## HfTa4VC6 (P-3m1)
HSE06 results
calculated band gap: 0.0 eV

## Ru3NbSi4 (R3)
MACE-MPA-0 (machine-learned potential) results
lowest optical phonon at the zone centre (negative if imaginary): 129.2 cm⁻¹

## ordered WSe0.75S0.25Te (Cm)
SOGGA results
remark: doubtful: it includes the strain energy of another functional's geometry
energy of mixing from WSeTe and WSTe in the Pm structure: 1.807 meV/atom

## Ag3CuMg4Sb4 (P-43m)
r²SCAN results
calculated band gap: 0.0 eV

## Pt2Ta (I4/mmm)
PET-MAD-S 1.6 (machine-learned potential) results
volume: 16 Å³/atom
observed: Pt2Ta (Cmcm): volume = 15.90 Å³/atom (diffraction)

## AgIr2Ru3 (P3m1)
PBEsol results
remark: without LO-TO splitting
highest zone-center phonon frequency: 238 cm-1

## RbTaF3 (Pm-3m), -2.25% biaxial strain in the (001) plane
HSE06 results
remark: without LO-TO splitting
highest zone-center phonon frequency: 485 cm-1

## Heusler InCu2Sc, -2% biaxial strain in the (001) plane
CHGNet 0.3.0 (machine-learned potential) results
remark: without LO-TO splitting
highest zone-center phonon frequency: 159 cm-1

## Lu2PdAl6 (P-3m1)
r²SCAN results
density of states within about 0.2 eV of the Fermi level: 0.424 states/eV per atom

## Nb10MnRe (I4/mmm)
TM results
density of states within about 0.4 eV of the Fermi level: 0.972 states/eV per atom

## L12 Ni3Pt
HSE06 results
lowest optical phonon at the zone centre (negative if imaginary): 145.6 cm⁻¹

## BiCuBaSe3 (P21/m)
PET-MAD-S 1.6 (machine-learned potential) results
volume: 28 Å³/atom

## ordered TiPdIn0.5Ga0.5 (P-6m2)
optB88-vdW results
density of states within about 0.2 eV of the Fermi level: 0.727 states/eV per atom

## SnZrBa2O6 (Fm-3m), at 4 GPa
PBEsol results
volume: 14 Å³/atom

## NiCr4AgS8 (F-43m)
PET-OMat-S (machine-learned potential) results
formation energy: -0.6 eV/atom

## MoB3 (R-3m)
PBEsol results
volume: 9 Å³/atom

## In2ScS4 (Imma)
PET-MAD-S 1.6 (machine-learned potential) results
formation energy: -1.2 eV/atom

## NbSrNO2 (P4mm)
r²SCAN results
remark: doubtful: two programs disagree under PBEsol
mean linear thermal expansion coefficient at 300 K: -2.397 10⁻⁶/K

## AgMgSrSi2 (I-4m2)
PET-OMat-S (machine-learned potential) results
formation energy: -0.3 eV/atom

## Cu2Ag4Ni (I4/mmm)
PBEsol results
lowest optical phonon at the zone centre (negative if imaginary): -38.97 cm⁻¹

## Zn2CdSe3 (P3m1), at 1.5 GPa
WC results
volume: 24 Å³/atom

## Nb5Ga (P2/m)
r²SCAN results
formation energy: -0.2 eV/atom

## LiSePS (Pm)
HSE06 results
remark: without LO-TO splitting
highest zone-center phonon frequency: 538 cm-1

## CsNaS (P42/mmc)
r²SCAN results
mean electron effective mass: 0.35 m_e